Simulation summary

Bi2GaSe4Cl [#12] by r2SCAN+rVV10 -> mean atomic volume 25.1 Å3/atom
FrK2Au3Bi2 [R-3m] by r2SCAN+rVV10 -> mean atomic volume 32.4 Å3/atom
Zn4Ga2Al3 [#156] by r²SCAN -> mean atomic volume 15.9 Å3/atom
C2H9N4O4PS [#2] by r2SCAN+rVV10 -> mean atomic volume 9.9 Å3/atom [lab value: volume 10.34 Å³/atom (295 K, diffraction)]
Sm8CoGa3 [P63mc] by r²SCAN -> mean atomic volume 26.5 Å3/atom
TlCuPaSe4 [P21/m] by r2SCAN+rVV10 -> mean atomic volume 24.7 Å3/atom
BaBi2O4 [#166] by r2SCAN+rVV10 -> mean atomic volume 20.2 Å3/atom
La3AuZn [#63] by r²SCAN -> mean atomic volume 29.2 Å3/atom
Tl2Ra2Ca2Cu3O10 [Imm2] by r²SCAN -> mean atomic volume 14.6 Å3/atom
C6H10S [#15] by r2SCAN+rVV10 -> mean atomic volume 9.4 Å3/atom
Nb2Co3Ru3 [Pmmm] by r²SCAN -> mean atomic volume 13.5 Å3/atom
Ba2Sr2Ga3 [#12] by r²SCAN -> mean atomic volume 36.6 Å3/atom
Sr2MgPd3Ge4 [#115] by r²SCAN -> mean atomic volume 20.4 Å3/atom
SrMnBr4 [Cccm] by r2SCAN+U+rVV10 -> mean atomic volume 34.7 Å3/atom
Cu2AsO4 [#141] by r2SCAN+U -> mean atomic volume 11.1 Å3/atom
BaPd9Ge2 [#141] by r²SCAN -> mean atomic volume 17.1 Å3/atom